LuScS3 (Pmmn) was studied in r2SCAN, where its formation energy equals -2.24 eV per atom.
Within PBE, Zr2TiIn (P4/mmm) is found to have a formation energy of -0.19 eV per atom.
PrCo3O6 (Cm) was studied in r2SCAN, where its formation energy equals -1.91 eV per atom.
CsLiPb₂Te₃ (R3m) was studied in r2SCAN+rVV10, where its formation energy equals -0.80 eV per atom.
TiS₂ (titanium disulfide) (P3̄m1) was studied in LDA, where its formation energy equals -1.39 eV per atom. In experiments on it, the formation enthalpy is -400.8 kJ/mol (298.15 K).
YScIr2 (P4/mmm) was studied in r2SCAN, where its formation energy equals -0.96 eV per atom.
Within r2SCAN, LuZnGa3 (I-4m2) is found to have a formation energy of -0.34 eV per atom.
Within PBE, InAl₂AsTe₃ (Pmm2) is found to have a formation energy of -0.38 eV per atom.
Li₂CuGaSb₂ (P4̄m2) was studied in HSE06, where its formation energy equals -0.42 eV per atom.
Within r2SCAN, tsumoite (bismuth monotelluride) is found to have a formation energy of -0.23 eV per atom. Measurements on BiTe (P-3m1) find a formation enthalpy of -34 kJ/mol (298 K, EMF of concentration cells).
Na₂ZrSe₃ (C2/m) was studied in r2SCAN+rVV10, where its formation energy equals -1.54 eV per atom.
CsAgBi3 (I4mm) was studied in r2SCAN, where its formation energy equals -0.17 eV per atom.
2H-MoS2 (P63/mmc) was studied in r2SCAN+rVV10, where its formation energy equals -0.99 eV per atom. As measured, it has a formation enthalpy of -276.1 kJ/mol (molybdenite, C7, 298.15 K).
Within r2SCAN, ZrNb₂ (I4/mmm) is found to have a formation energy of 0.06 eV per atom.
Within r2SCAN+rVV10, Cs₂Sr(TeO₃)₂ (R3̄m) is found to have a formation energy of -1.88 eV per atom.
KB₃O₅ (potassium triborate) (Cm) was studied in r2SCAN+rVV10, where its formation energy equals -2.58 eV per atom. As measured, K2B6O10 (phase not stated) has a formation enthalpy of -1107.4 kcal/mol (polycrystal, 298 K, solution calorimetry).